Q: What does DFT (r2SCAN) give for the lithium magnesium nitride Li₄MgN₂ (space group R3̄m)?
A: The net magnetic moment is 0.00 μB per atom.

Task: estimate the DFT (r2SCAN) result for intermetallic Sc₅Ni₂Sn (space group I4/mcm).
Answer: formation energy -0.47 eV per atom

Q: What does DFT (r2SCAN) give for ordered Fe₂Ge₀.₅Si₀.₅B (space group I4/mcm)?
A: The formation energy is -0.06 eV per atom.

Task: estimate the r2SCAN+rVV10 result for Na9Ti3AlAs8 (space group P1).
Answer: bulk modulus 31 GPa

Task: estimate the DFT (r2SCAN) result for intermetallic Ti₂Mo₄CoAl (space group R3̄m).
Answer: volume 15.1 Å³ per atom

Task: estimate the DFT (r2SCAN) result for the magnesium niobium oxide Mg₅Nb₄O₁₅ (space group P3̄).
Answer: shear modulus 102 GPa and Young's modulus 258 GPa

Task: estimate the DFT (r2SCAN) result for SiB₂O₅ (space group Pna2₁).
Answer: bulk modulus 18 GPa

Q: What does DFT (r2SCAN) give for yttrium oxyorthogermanate (Y₂GeO₅) (space group C2/c)?
A: The volume is 14.2 Å³ per atom.
Experiment gives Y2GeO5 (C2/c) a volume of 14.09 Å³/atom (300 K, diffraction).

Q: What does DFT (r2SCAN) give for Ta₁₆Au₃C₈Sb₃ (space group Imm2)?
A: The density is 14.46 g/cm³, the energy above competing phases is 42 meV/atom, the cohesive energy is 7.40 eV/atom and the states at Fermi level is 0.31 per eV per atom.

Q: What does hybrid DFT (HSE06) give for scandium oxyiodide (ScOI) (space group P4/m)?
A: The volume is 33.6 Å³ per atom.

Q: What does DFT (r2SCAN) give for Ta2OsHg (space group P4/nmm)?
A: The shear modulus is 64 GPa and the Young's modulus is 171 GPa.

Task: estimate the DFT (r2SCAN) result for Dy₇O₉F₃ (space group R3).
Answer: shear modulus 66 GPa and Young's modulus 172 GPa

Task: estimate the hybrid DFT (HSE06) result for the indium titanium tin fluoride InTi₈Sn₇F₄₈ (space group P4/mmm).
Answer: calculated band gap 2.20 eV

Task: estimate the the study of adsorption in HSE06+D4 (starting from r2SCAN+rVV10's structures) result for the (100) face of As₂TeSe₂ (space group C2/m).
Answer: adsorption energy of CO by HSE06+D4 -0.19 eV

Q: What does DFT (r2SCAN) give for intermetallic TaW₂Mo₂ (space group R3̄m)?
A: The bulk modulus is 280 GPa.

Task: estimate the DFT (r2SCAN) result for Sc6Sn2O (space group P-3m1).
Answer: formation energy -1.16 eV per atom

Q: What does BEEF-vdW give for rocksalt scandium monoarsenide (space group Fm3̄m) (compare: elements)?
A: The formation energy in BEEF-vdW is -1.346 eV per atom and the spread of the formation energy over BEEF-vdW's ensemble is 0.193 eV per atom.
When ScAs (Fm-3m) is measured, the formation enthalpy is -272.7 kJ/mol, or -1.413 eV/atom (NaCl type, 298 K).

Task: estimate the r2SCAN+rVV10 result for the silver beryllium gold oxide AgBeAuO₄ (space group Cmme).
Answer: shear modulus 50 GPa and Young's modulus 132 GPa

Q: What does DFT (r2SCAN) give for intermetallic W₂NiRu (space group P4/mmm)?
A: The formation energy is 0.03 eV per atom.

Q: What does DFT (r2SCAN) give for Mo2N3 (space group P6322)?
A: The density is 7.08 g/cm³, the cohesive energy is 5.57 eV/atom and the states at Fermi level is 0.12 per eV per atom.

Task: estimate the DFT (r2SCAN) result for CdIn2GeN4 (space group Pc).
Answer: volume 14.3 Å³ per atom

Task: estimate the DFT (r2SCAN) result for the copper ruthenium vanadium oxide Cu₇RuV₈O₃₂ (space group C2/m).
Answer: density 4.77 g/cm³, energy above competing phases 97 meV/atom, cohesive energy 5.05 eV/atom and states at Fermi level 0.10 per eV per atom

Q: What does DFT (PBEsol) give for the (10-1) surface of GeSiB5 (space group C2)?
A: The surface energy is 2.25 J/m².

Task: estimate the DFT (r2SCAN) result for the (10-1) surface of TlMg11Se8S4 (space group P1) (remark: may be polar).
Answer: surface energy 0.61 J/m²

Q: What does DFT (r2SCAN) give for the (0001) surface of Hf5Si3B (space group P63/mcm)?
A: The work function is 3.43 eV.

Q: What does DFT (r2SCAN) give for InWO4F (space group C2/c)?
A: The shear modulus is 24 GPa and the Young's modulus is 57 GPa.

Q: What does DFT (r2SCAN) give for K₂Al₂Sb₂O₉ (space group P3̄c1)?
A: The net magnetic moment is 0.00 μB per atom.

Q: What does r2SCAN+rVV10 give for CsGaC₉Te₂ (space group P2₁/c)?
A: The net magnetic moment is 0.00 μB per atom.

Q: What does r2SCANh give for Cu16Zn7GeSi8Te16S16 (space group P2)?
A: The calculated band gap with spin-orbit coupling is 1.56 eV, the density is 5.08 g/cm³ and the energy above competing phases is 63 meV/atom.

Task: estimate the DFT (r2SCAN) result for Mg2Pt5 (space group Ibam).
Answer: net magnetic moment 0.00 μB per atom

Task: estimate the DFT (r2SCAN) result for a neutral Zn monovacancy (VZn) in zinc sulfide Zn₂₄S₂₃ (space group Pm) (Zn-rich).
Answer: formation energy 0.57 eV

Q: What does hybrid DFT (HSE06) give for the barium silver ruthenium oxide Ba₃AgRu₂O₉ (space group P6₃/mmc)?
A: The calculated band gap is 0.00 eV.